Calculations on tetragonal scandium titanium oxide (ScTiO) in P4/nmm with DFT (PBEsol) yield a volume of 12.9 Å³/atom.
With DFT (r2SCAN), we obtain for tetragonal Ag2MnSiS4 in I-4 a volume of 21.4 Å³/atom.
With hybrid DFT (HSE06), we obtain for tetragonal terbium chromium oxide (TbCrO4) in I41/amd a volume of 13.3 Å³/atom. In the lab, it shows a volume of 13.48 Å³/atom (diffraction).
Calculations on orthorhombic intermetallic Ca2NiPd2 in Immm with DFT (r2SCAN) yield a volume of 20.1 Å³/atom.